{"compound": "FeIn3", "space_group": "P42/mnm", "method": "DFT-r2SCAN", "remark": "doubtful: a missing or small moment may come from starting with too little spin, or none", "elastic constant C33 [GPa]": 115.8, "elastic constant C44 [GPa]": 61.92}
{"compound": "Ba2RuZnN", "space_group": "P4/mmm", "method": "GAM", "elastic constant C33 [GPa]": 204.5, "elastic constant C44 [GPa]": 22.62, "Poisson's ratio (Hill average)": 0.267, "longitudinal speed of sound in a polycrystal [km/s]": 3.782, "transverse speed of sound in a polycrystal [km/s]": 2.131, "elastic Debye temperature [K]": 235.7}
{"compound": "ordered Ba0.25Ca0.75S", "space_group": "P4/mmm", "method": "DFT-r2SCAN", "elastic constant C33 [GPa]": 122.0, "elastic constant C44 [GPa]": 27.96, "Poisson's ratio (Hill average)": 0.236, "longitudinal speed of sound in a polycrystal [km/s]": 5.737, "transverse speed of sound in a polycrystal [km/s]": 3.374, "elastic Debye temperature [K]": 375.4}
{"compound": "CoPd3Sn4", "space_group": "P-3m1", "system": "using the CoCu3Sn4 cell parameters", "method": "DFT-r2SCAN", "elastic constant C33 [GPa]": 335.9, "elastic constant C44 [GPa]": 79.85, "Poisson's ratio (Hill average)": 0.368, "longitudinal speed of sound in a polycrystal [km/s]": 4.886, "transverse speed of sound in a polycrystal [km/s]": 2.235, "elastic Debye temperature [K]": 285.9}
{"compound": "CO2 (carbon dioxide)", "space_group": "P42/mnm", "method": "optB86b-vdW", "elastic constant C33 [GPa]": 14.42, "elastic constant C44 [GPa]": 8.55, "Poisson's ratio (Hill average)": 0.315, "experiment": "CO2 (Pa-3): Poisson's ratio = 0.26 (80 K)"}
{"compound": "Mg2Zn4SeTe5", "space_group": "P3m1", "method": "DFT-PBEsol", "elastic constant C33 [GPa]": 87.03, "elastic constant C44 [GPa]": 13.36, "Poisson's ratio (Hill average)": 0.329, "longitudinal speed of sound in a polycrystal [km/s]": 3.753, "transverse speed of sound in a polycrystal [km/s]": 1.893, "elastic Debye temperature [K]": 206.8}
{"compound": "ordered Ba0.5Ca0.5O", "space_group": "P4/mmm", "method": "DFT-HSE06", "elastic constant C33 [GPa]": 159.3, "elastic constant C44 [GPa]": 49.64, "Poisson's ratio (Hill average)": 0.265, "longitudinal speed of sound in a polycrystal [km/s]": 5.642, "transverse speed of sound in a polycrystal [km/s]": 3.191, "elastic Debye temperature [K]": 403.6}
{"compound": "HfRhIn5", "space_group": "P4/mmm", "method": "DFT-PBEsol", "elastic constant C33 [GPa]": 148.8, "elastic constant C44 [GPa]": 35.48, "Poisson's ratio (Hill average)": 0.329, "longitudinal speed of sound in a polycrystal [km/s]": 3.870, "transverse speed of sound in a polycrystal [km/s]": 1.953, "elastic Debye temperature [K]": 235.8}